Computed values

LAK predicts that orthorhombic RuCo₃Si₈ (Cmmm) has a calculated band gap of 0.00 eV.
HSE gives orthorhombic SrCaPb₂Se₄ (Imma) a density of 6.104 g/cm³, a mean distance to the nearest neighbour of 3.052 Å, a lattice constant a of 8.701 Å, a lattice constant b of 8.715 Å, a lattice constant c of 12.31 Å and a mean distance from the Se site to its 6 nearest neighbours of 3.079 Å.
GGA-PBEsol predicts that trigonal MgZn₅S₄Se₂ (P3m1) has a hole mass (harmonic mean over directions) of 0.394 m_e.
PET-OMAD-S (machine-learned potential) gives tetragonal Ba₂Li₃Se₂Te₂ (I4/mmm) (remark: without LO-TO splitting) a highest zone-center phonon of 522 cm⁻¹.
GGA-PBEsol gives ReAu3Cu (C2/c) a volume of 15.5 Å³ per atom.
r²SCAN+rVV10 predicts that orthorhombic TaRu₂Co (Pmm2) has a formation energy of -0.15 eV per atom.
GFN1-xTB (tight binding) predicts that monoclinic Ga₄Al₂P₃As₃ (Pm) has a lowest optical phonon at the zone centre (negative if imaginary) of 49.84 cm⁻¹.
r²SCAN predicts that orthorhombic Mn₂Pd₃Ni₃ (Pmmm) has a longitudinal speed of sound in a polycrystal of 5.339 km/s, a transverse speed of sound in a polycrystal of 2.841 km/s and an elastic Debye temperature of 400.9 K.
HSE gives cubic Sn₄AsP₃ (Pm3̄m) a calculated band gap of 0.00 eV.
EAM (force field) predicts that tetragonal Fe₄CoAl₅ (P4/mmm) has a bulk modulus of 89 GPa.
GFN1-xTB (tight binding) gives trigonal NbTiMoS₆ (P3m1) (+2% biaxial strain in the (0001) plane) (remark: doubtful: it relaxed to a cell whose proportions differ from the given one's by over 8%) a density of states within about 0.2 eV of the Fermi level of 0.739 states/eV per atom, an energy relative to the unstrained cell of 7.348 meV/atom and a mean in-plane stress, positive in tension of 3.159 GPa.
r²SCAN+D3(BJ) predicts that Sb2O3 (P21/m) (at 4 GPa) has a lattice constant a of 6.609 Å, a lattice constant b of 7.291 Å, a lattice constant c of 6.701 Å, a density of 6.262 g/cm³, a mean distance to the nearest neighbour of 1.980 Å and a shortest distance from Sb to its first shell of neighbours of 1.964 Å. In the lab, Sb2O3 (phase not stated) at ambient pressure shows a density of 5.5 g/cm³ (specific gravity, commercial pigment or extender grade).
MS-B86bl predicts that Pd5AuIn4 (P4/mmm) has a calculated band gap of 0.00 eV.
TPSS predicts that monoclinic Cu₂CaSiSSe₃ (Cm) (remark: doubtful: it includes the strain energy of another functional's geometry) has a formation energy of -0.71 eV per atom.
HSE gives cubic BaSiBr₆ (Fm3̄m) a formation energy of -1.21 eV per atom.
BEEF-vdW predicts that Sc3Hf2NbIr6 (Cmmm) has a formation energy of -0.88 eV per atom.
SevenNet-0 (machine-learned potential) predicts that orthorhombic La₄GeAsSe₂ (Imma) (Imma order with 62% unlike pairs) has a formation energy of -1.65 eV per atom.
BEEF-vdW gives monoclinic C₄H₁₀Cl₂N₆O₄Zn (P2₁/c) (at 2 GPa) a volume of 10.1 Å³ per atom. Experiment gives C4H10Cl2N6O4Zn (P21/c) at ambient pressure a volume of 10.23 Å³/atom (diffraction).
PET-OMat-S (machine-learned potential) gives tetragonal VHg₅Ag₂ (I4/mmm) a lowest optical phonon at the zone centre (negative if imaginary) of 32.11 cm⁻¹.
rVV10 predicts that C4H5N3O2 (P1) (at 6 GPa) (remark: doubtful) has an electron effective mass of 2.14 electron masses.
HISS predicts that tetragonal TaTiSi (P4/nmm) (on the lattice of ZrTiSi) has a calculated band gap of 0.00 eV.
LAK predicts that hexagonal Ag₆InSn (P6̄m2) has a reflectance at 589 nm of 75.59 %, a refractive index at 589 nm of 1.566, an extinction coefficient at 589 nm of 4.368, a refractive index at 193 nm of 0.900 and an extinction coefficient at 193 nm of 1.446.
HSE gives tetragonal Li₄Sr₄Bi₃Sb (I4mm) (+1.5% uniaxial strain along [100], other dimensions held) a calculated band gap of 1.22 eV.
r²SCAN gives tetragonal Cd₄SSe₂Te (P4̄m2) (+1% uniaxial strain along [001]) a hole mass (harmonic mean over directions) of 0.252 m_e, an energy relative to the unstrained cell of 0.169 meV/atom and a uniaxial stress, positive in tension of 0.237 GPa.
MACE-MPA-0+D3(BJ) (machine-learned potential) predicts that Sc2LiAgS4 (Ima2) has a formation energy of -1.59 eV per atom.
GGA-PBEsol gives MnCo2Ni9 (P4/mmm) (at 4 GPa) a magnetic moment of 1.01 μB per atom.
HSE predicts that tetragonal In₂PAs (P4/mmm) has a density of states within about 0.2 eV of the Fermi level of 0.437 states/eV per atom and a mean Fermi velocity of 7.747 10⁵ m/s.
r²SCAN predicts that monoclinic Pb₂STe (C2/m) has a volume of 30.5 Å³ per atom.
MACE-MPA-0 (machine-learned potential) predicts that In2BiO5 (C2/c) has a lowest optical phonon at the zone centre (negative if imaginary) of 74.38 cm⁻¹.
TPSSh gives orthorhombic BaSr₃SeTe₃ (Amm2) (-2% biaxial strain in the (010) plane) a calculated smallest direct gap of 2.239 eV.
DFT-LDA gives L12 FePd3 (Pm-3m) (spins ferromagnetic) a magnetic moment of 1.06 μB per atom. In experiments on FePd3 (Cu3Au type (L1_2), Pm-3m), the saturation moment per atom is 0.975 μB.
GGA-PBEsol predicts that V6Pt7 (R-3m) has a density of 14.17 g/cm³, a mean distance to the nearest neighbour of 2.535 Å, a lattice constant a of 5.104 Å, a lattice constant c of 26.05 Å and a mean distance from the V site to its first shell of neighbours of 2.940 Å.